When the (332̄) surface plane of Fe₈Ga in C2/m, #12 is calculated with r2SCAN, the work function φ is 4.07 eV.

We ran HSE06 on Ca₆La₆Ga₁₈GeO₆S₃₅ in P1, #1 and found that its magnetization M is 0.00 Bohr magnetons per atom.

We ran r²SCAN+rVV10 on an interstitial Ag atom in Mg₂₂SnTe₂₄ in Amm2, #38 (remark: may include the filling of a band) and found that its binding energy of a single interstitial Ag atom is 0.09 eV.

When In₁₇N₁₂ in R3m, #160 is calculated with r²SCAN+rVV10, the volume per atom is 17.5 Å³ per atom.

When Mg₂Ag₃Ga in Cmmm, #65 is calculated with r2SCAN, the volume per atom is 17.5 Å³ per atom.

We ran r2SCAN on PbCe₂ThGe₄O₁₆ in C2, #5 and found that its incompressibility is 166 GPa.

When NiWO4 in P2/c is calculated with r²SCAN+rVV10, the maximum on-site magnetic moment is 1.63 Bohr magnetons, the saturation magnetic polarisation J_s is 0.00 T and the FM stabilisation energy against the most favourable competing order is -17 meV per magnetic atom. As measured, it has an ordered moment of 2.25 μB (for Ni, by neutron diffraction, on a single crystal).

When Cd₄Ta₂O₉ in P3̄c1, #165 is calculated with r2SCAN, the shear modulus of elasticity is 45 GPa and the Young's modulus of elasticity is 122 GPa.

We ran r²SCAN+rVV10 on NaSnN in R3m, #160 and found that its computed E_g is 1.42 eV.

We ran r2SCAN on the (100) surface of BaCu2O2 in I41/amd (on: cation) and found that its adsorption energy for CO bound to a cationic metal or metalloid centre is -1.30 eV, its adsorption energy for H₂O bound to a cationic metal or metalloid centre is -1.28 eV and its E_ads(CO) − E_ads(H₂O) on a metal or metalloid ion is -0.01 eV.

We ran r2SCAN on the (150) surface of HfNiB2 in Cmcm (no spin) and found that its work function φ is 4.30 eV.

We ran G0W0@r²SCAN on AgSnF₆ in P1̄, #2 (start: r²SCAN) and found that its G₀W₀(r²SCAN) bandgap is 3.78 eV, its spin-conserving E_g^dir (G0W0/r²SCAN) is 3.88 eV, its CBM spin splitting (G0W0, r²SCAN starting point) is 0.00 eV and its valence band edge spin splitting (G0W0 on r2SCAN) is 0.00 eV.